First-principles data

BaAl2HfO6 (space group R-3)
functional: HSE06
onset of strong absorption (10 per μm): 6.925 eV
reflectance at 589 nm: 7.315 %
refractive index at 589 nm: 1.742
extinction coefficient at 589 nm: 0.000
refractive index at 193 nm: 2.034
extinction coefficient at 193 nm: 0.096

IN$_{3}$Pb (space group P2$_{1}$/m)
functional: HSE06
remark: doubtful: this method may have relaxed the cell to another structure than the given one
onset of strong absorption (10 per μm): 3.583 eV

Br$_{4}$CdNa$_{2}$ (space group Cmmm), [001] axis strained by -2.25%, remaining dimensions unchanged
functional: HSE06
onset of strong absorption (10 per μm): 5.378 eV
reflectance at 589 nm: 7.842 %
refractive index at 589 nm: 1.778
extinction coefficient at 589 nm: 0.000
refractive index at 193 nm: 2.192
extinction coefficient at 193 nm: 0.522

cubic silver phosphate, -0.8% axial strain in the [001] direction
functional: sX-LDA
onset of strong absorption (10 per μm): 4.958 eV
reflectance at 589 nm: 10.21 %
refractive index at 589 nm: 1.938
extinction coefficient at 589 nm: 0.021
refractive index at 193 nm: 2.329
extinction coefficient at 193 nm: 0.480
measured: unstrained Ag3PO4 (P-43n): refractive index 1.975 (powder, at 589 nm, grain immersion in index oils)

thortveitite-type magnesium pyroarsenate (space group C2/m), +2% axial strain in the [010] direction
functional: HSE06
onset of strong absorption (10 per μm): 6.534 eV
reflectance at 589 nm: 6.713 %
refractive index at 589 nm: 1.699
extinction coefficient at 589 nm: 0.000
refractive index at 193 nm: 2.026
extinction coefficient at 193 nm: 0.131

magnesium telluride (MgTe) (space group Fm-3m)
functional: M11
onset of strong absorption (10 per μm): 8.120 eV
reflectance at 589 nm: 12.89 %
refractive index at 589 nm: 2.120
extinction coefficient at 589 nm: 0.000
refractive index at 193 nm: 2.545
extinction coefficient at 193 nm: 0.000

AlLaSe$_{2}$ (space group Cm)
functional: evGW0@r2SCAN
onset of strong absorption (10 per μm): 2.625 eV
reflectance at 589 nm: 30.75 %
refractive index at 589 nm: 3.489
extinction coefficient at 589 nm: 0.025
refractive index at 193 nm: 2.651
extinction coefficient at 193 nm: 2.050

CaHfN2 (space group P4/nmm)
functional: r²SCAN
onset of strong absorption (10 per μm): 3.329 eV
reflectance at 589 nm: 21.10 %
refractive index at 589 nm: 2.700
extinction coefficient at 589 nm: 0.004
refractive index at 193 nm: 2.043
extinction coefficient at 193 nm: 1.261

GaAlPAs (space group Pmm2)
functional: LC-ωPBE
onset of strong absorption (10 per μm): 7.130 eV
reflectance at 589 nm: 15.95 %
refractive index at 589 nm: 2.330
extinction coefficient at 589 nm: 0.000
refractive index at 193 nm: 3.045
extinction coefficient at 193 nm: 0.016

Y3O4At (space group P4/mmm), on the lattice of La3O4At
functional: r²SCAN
onset of strong absorption (10 per μm): 3.504 eV
reflectance at 589 nm: 14.76 %
refractive index at 589 nm: 2.248
extinction coefficient at 589 nm: 0.000
refractive index at 193 nm: 2.124
extinction coefficient at 193 nm: 1.258

HfGeO4 (space group I41/a), +1.2% biaxial strain in the (110) plane
functional: PBEsol
onset of strong absorption (10 per μm): 4.577 eV
reflectance at 589 nm: 14.70 %
refractive index at 589 nm: 2.243
extinction coefficient at 589 nm: 0.000
refractive index at 193 nm: 2.929
extinction coefficient at 193 nm: 0.865

germanium monoxide (GeO) (space group P4/nmm)
functional: rev-vdW-DF2
onset of strong absorption (10 per μm): 2.582 eV
reflectance at 589 nm: 30.10 %
refractive index at 589 nm: 3.425
extinction coefficient at 589 nm: 0.140
refractive index at 193 nm: 2.125
extinction coefficient at 193 nm: 1.990
measured: GeO (amorphous): refractive index 1.78

CaO$_{5}$Ti$_{2}$ (space group P-1), using the CaGe$_{2}$O$_{5}$ cell parameters
functional: PBEsol
onset of strong absorption (10 per μm): 3.417 eV
reflectance at 589 nm: 18.82 %
refractive index at 589 nm: 2.532
extinction coefficient at 589 nm: 0.000
refractive index at 193 nm: 2.088
extinction coefficient at 193 nm: 1.365

O$_{6}$Sb$_{2}$Te (space group Ccce)
functional: PBEsol
onset of strong absorption (10 per μm): 1.654 eV
reflectance at 589 nm: 22.43 %
refractive index at 589 nm: 2.673
extinction coefficient at 589 nm: 0.540
refractive index at 193 nm: 2.121
extinction coefficient at 193 nm: 1.550

Cu$_{2}$SiTe$_{4}$Zn (space group Ama2)
functional: PBEsol
onset of strong absorption (10 per μm): 1.145 eV
reflectance at 589 nm: 37.20 %
refractive index at 589 nm: 3.779
extinction coefficient at 589 nm: 1.111
refractive index at 193 nm: 1.389
extinction coefficient at 193 nm: 2.288

C$_{4}$HfSi$_{3}$ (space group Amm2), 42% unlike-species pairs, Imm2 ordering
functional: HSE06
onset of strong absorption (10 per μm): 3.531 eV
reflectance at 589 nm: 24.32 %
refractive index at 589 nm: 2.946
extinction coefficient at 589 nm: 0.000
refractive index at 193 nm: 2.950
extinction coefficient at 193 nm: 1.695

Cu2CdSiSe4 (space group I-42m)
functional: HSE06
onset of strong absorption (10 per μm): 2.700 eV
reflectance at 589 nm: 24.94 %
refractive index at 589 nm: 2.978
extinction coefficient at 589 nm: 0.217
refractive index at 193 nm: 2.345
extinction coefficient at 193 nm: 1.784

PbGe3Te4 (space group R3m), at 3 GPa
functional: PBEsol
onset of strong absorption (10 per μm): 0.760 eV
reflectance at 589 nm: 73.33 %
refractive index at 589 nm: 4.002
extinction coefficient at 589 nm: 5.917
refractive index at 193 nm: 1.129
extinction coefficient at 193 nm: 1.921

CH6N3O4Re (space group P-1), at 6 GPa
functional: r2SCAN-L
onset of strong absorption (10 per μm): 4.094 eV
reflectance at 589 nm: 13.27 %
refractive index at 589 nm: 2.146
extinction coefficient at 589 nm: 0.000
refractive index at 193 nm: 2.151
extinction coefficient at 193 nm: 0.971

xenon (Xe) (space group Fm-3m)
functional: HSE12+SOC
onset of strong absorption (10 per μm): 7.961 eV
reflectance at 589 nm: 4.524 %
refractive index at 589 nm: 1.540
extinction coefficient at 589 nm: 0.000
refractive index at 193 nm: 1.754
extinction coefficient at 193 nm: 0.000
measured: Xe (solid, Fm-3m): refractive index 1.443 (at 546.1 nm, solid at the triple point)

β-tungsten disilicide, [0001] axis strained by +2%, remaining dimensions unchanged
functional: HSE06
onset of strong absorption (10 per μm): 1.472 eV
reflectance at 589 nm: 51.69 %
refractive index at 589 nm: 5.814
extinction coefficient at 589 nm: 1.305
refractive index at 193 nm: 2.619
extinction coefficient at 193 nm: 3.629
measured: unstrained WSi2 (C11b, I4/mmm): refractive index 3.793 (single crystal, at 400 nm, in the basal plane, reflectivity and ellipsometry)

4H-tin disulfide, P = 2 GPa
functional: r2SCAN+rVV10
onset of strong absorption (10 per μm): 2.554 eV
reflectance at 589 nm: 27.63 %
refractive index at 589 nm: 3.216
extinction coefficient at 589 nm: 0.040
refractive index at 193 nm: 2.466
extinction coefficient at 193 nm: 2.401
measured: SnS2 (P-3m1) at ambient pressure: refractive index 2.85 (at 589 nm, middle principal value)

GaO$_{6}$ScY$_{2}$ (space group R-3), using the Y$_{2}$ScAlO$_{6}$ cell parameters
functional: r²SCAN
onset of strong absorption (10 per μm): 5.913 eV
reflectance at 589 nm: 12.51 %
refractive index at 589 nm: 2.095
extinction coefficient at 589 nm: 0.000
refractive index at 193 nm: 2.991
extinction coefficient at 193 nm: 0.755

AlCuHg$_{2}$Te$_{4}$ (space group Pmn2$_{1}$)
functional: r²SCAN
onset of strong absorption (10 per μm): 1.841 eV
reflectance at 589 nm: 38.53 %
refractive index at 589 nm: 3.922
refractive index at 193 nm: 1.541
extinction coefficient at 193 nm: 2.094